In3GaPAs3 (Pmm2) / LAK / calculated lowest direct bandgap 0.546 eV
antifluorite Na₂O, +2.4% (110) biaxial strain / GW (G0W0@LDA) / calculated lowest direct bandgap 3.794 eV
kyawthuite (BiSbO₄) (C2/c, No. 15) / PBE+D3(BJ) / calculated lowest direct bandgap 2.857 eV
ordered Sn₀.₅Ge₀.₅O₂ (Cmmm, No. 65), uniaxial [100] strain of +1.5%, laterally clamped / TPSS / calculated lowest direct bandgap 0.615 eV
fluorite TiO2 (Fm-3m) / DFT (LDA) / calculated lowest direct bandgap 1.792 eV; vs expt.: TiO2 (anatase, I41/amd): smallest direct gap = 3.98 eV (experiment quoted from earlier work)
ZnGeO₂ (P4mm, No. 99) / HSE06@PBE / calculated lowest direct bandgap 2.055 eV
ordered AlTe₀.₅Se₀.₅ (P3m1, No. 156) / HSE06@PBE / calculated lowest direct bandgap 2.007 eV
ordered In₀.₅Al₀.₅Sb (P-4m2, No. 115) / GW (G0W0@PBE) / calculated lowest direct bandgap 1.139 eV